Simulation summary

Task: estimate the LDA result for post-aragonite CaCO₃ (Pmmn, No. 59) (at 4 GPa).
Answer: calculated smallest direct gap 4.302 eV

Task: estimate the r2SCAN result for the scandium aluminum phosphide ScAl₂P₆ (P6/mmm, No. 191).
Answer: atomic volume 19.0 Å3/atom

Task: estimate the r2SCAN+D3(BJ) result for NbMo₂S₃Se₃ (P3m1, No. 156) (+0.5% uniaxial strain along [1-100]).
Answer: near-Fermi-level density of states (DOS, window half-width ≈ 0.2 eV) 0.304 states/eV per atom, strain energy 0.249 meV/atom and stress along the uniaxial loading direction (positive for tension) 0.874 GPa

Q: What does optPBE-vdW give for Cu₂HgSiS₂TeSe (P1, No. 1) (remark: doubtful: the gap is so narrow that the bands may be inverted)?
A: The hole effective mass mh* harmonically averaged over directions is 0.200 mₑ.

Task: estimate the PBEsol result for the palladium gallium fluoride PdGaF₆ (C2/m, No. 12) (remark: doubtful: the average over energy may be far from the value at the Fermi level itself, and can even change the other way).
Answer: near-Fermi-level density of states (DOS, window half-width ≈ 0.2 eV) 0.675 states/eV per atom

Task: estimate the r2SCAN result for intermetallic CoAl₂ (Fm3̄m, No. 225).
Answer: atomic volume 14.7 Å3/atom

Task: estimate the PBEsol result for CdAlAsTe (R3m).
Answer: atomic volume 27.9 Å3/atom

Q: What does PET-MAD-S 1.6 (machine-learned potential) give for NaLiRaSnTe4 (I-4)?
A: The atomic volume is 36.9 Å3/atom.

Task: estimate the PBEsol result for intermetallic UAg₂ (Cmcm, No. 63).
Answer: net magnetic moment μ 1.07 μ_B/atom

Q: What does PBEsol give for CoPt2Cu3 (Pmmm) (+1.5% biaxial strain in the (001) plane)?
A: The cell parameter a is 2.716 Å, the unit-cell parameter b is 3.616 Å, the c lattice constant is 7.814 Å, the mass density is 13.84 g cm⁻³, the average nearest-neighbor distance ⟨dNN⟩ is 2.546 Å and the shortest Cu nearest-neighbour distance is 2.479 Å.

Q: What does HSE06+D3 give for Te₂Se (P6₃mc, No. 186) (+1.5% uniaxial strain along [0001])?
A: The atomic volume is 30.5 Å3/atom.

Q: What does DD-r2SCANH give for C₆H₄F₄I₂N₂ (P1̄, No. 2)?
A: The calculated band gap Eg is 6.39 eV.

Task: estimate the HSE06 result for MgZrCo2 (Fm-3m).
Answer: calculated band gap Eg 0.00 eV

Task: estimate the HSE06 result for intermetallic Sc₃Pd₂Ga₄ (P6̄, No. 174).
Answer: calculated band gap Eg 0.00 eV

Task: estimate the PBEsol+DMFT result for HfRhIn5 (P4/mmm).
Answer: largest screened d-shell local moment in the paramagnetic phase 0.027 μ_B, instantaneous d-shell moment (maximum over sites) 1.109 μ_B and quasiparticle mass renormalization 1.018

Task: estimate the HSE06 result for La4GeAsTe2 (P2/m) (+1% biaxial strain in the (010) plane).
Answer: near-Fermi-level density of states (DOS, window half-width ≈ 0.2 eV) 0.289 states/eV per atom, strain energy 2.379 meV/atom and mean in-plane stress σ∥ (positive = tensile) 1.141 GPa

Q: What does PBEsol give for the rubidium lithium silver selenide RbLiAg₂Se₂ (C2/m, No. 12)?
A: The wavenumber of the lowest-lying optical phonon at the Brillouin zone centre (negative if imaginary) is 35.83 cm⁻¹, the average ε∞ is 4.663 and the long-wavelength refractive index n∞ averaged over polarisation directions is 2.159.

Task: estimate the r2SCAN+D3(BJ) result for C₁₆H₁₄IN₃O₂ (P1, No. 1).
Answer: heat of formation -0.09 eV/atom

Q: What does LDA give for intermetallic Sc₅PtAu₄ (P4/mmm, No. 123)?
A: The near-Fermi-level density of states (DOS, window half-width ≈ 0.2 eV) is 0.788 states/eV per atom.

Q: What does SevenNet-l3i5 (machine-learned potential) give for Al₆AsN₅ (P31m, No. 157)?
A: The bulk modulus K is 163 GPa.

Q: What does SevenNet-l3i5 (machine-learned potential) give for the yttrium nitride Y₅N (R3̄m, No. 166)?
A: The Hill shear modulus is 14.75 GPa, the aggregate Young's modulus Y (VRH) is 40.51 GPa, the elastic tensor component C11 is 84.87 GPa, the elastic tensor component C12 is 42.18 GPa, the elastic tensor component C13 is 36.50 GPa and the elastic tensor component C33 is 80.86 GPa.

Task: estimate the r2SCAN result for the strontium calcium tin silicide Sr₆Ca₆SnSi₅ (P6̄, No. 174) (-0.75% biaxial strain in the (0001) plane).
Answer: lattice strain Δd/d0 of the (0001) planes 0.411 %

Task: estimate the PET-OMat-S+D3(BJ) (machine-learned potential) result for SiO2 (P1) (+2% uniaxial strain along [100]).
Answer: atomic volume 17.4 Å3/atom
In experiments on unstrained SiO2 (P1), the volume is 14.74 Å³/atom (diffraction).

Task: estimate the HSE06+D3 result for the zirconium tungsten oxide ZrW₂O₈ (P3̄m1, No. 164).
Answer: atomic volume 16.9 Å3/atom
In the lab, ZrW2O8 (P213) shows a volume of 17.44 Å³/atom (diffraction).

Task: estimate the r2SCAN+rVV10 result for GaBNP (C2/m, No. 12).
Answer: calculated band gap Eg 1.53 eV

Q: What does PET-OMAD-S (machine-learned potential) give for In₂Ga₂AsSb₃ (P4mm, No. 99)?
A: The wavenumber of the lowest-lying optical phonon at the Brillouin zone centre (negative if imaginary) is -72.17 cm⁻¹.

Task: estimate the TM result for ordered MgS₀.₅Se₀.₅ (I4₁/amd, No. 141) (remark: doubtful: it includes the strain energy of another functional's geometry).
Answer: heat of formation -1.42 eV/atom

Task: estimate the HSE06 result for intermetallic YRu (Pm3̄m, No. 221).
Answer: atomic volume 19.4 Å3/atom

Task: estimate the HSE06 result for the tantalum niobium nickel silicide TaNbNi₂Si₂ (Pmn2₁, No. 31) (at 4 GPa).
Answer: near-Fermi-level density of states (DOS, window half-width ≈ 0.4 eV) 0.390 states/eV per atom

Q: What does PET-OMat-S (machine-learned potential) give for D022 VAl₃?
A: The bulk modulus K is 121 GPa.

Q: What does r2SCAN give for Zr₂Mo₂CN₃ (Imm2, No. 44) (-0.5% uniaxial strain along [010])?
A: The cell parameter a is 3.026 Å, the unit-cell parameter b is 11.47 Å, the c lattice constant is 5.259 Å, the mass density is 7.793 g cm⁻³, the average nearest-neighbor distance ⟨dNN⟩ is 2.190 Å and the shortest C nearest-neighbour distance is 2.118 Å.

Q: What does HISS give for intermetallic Au₅Zn₃ (P4/mmm, No. 123) (at 20 GPa)?
A: The atomic volume is 14.5 Å3/atom.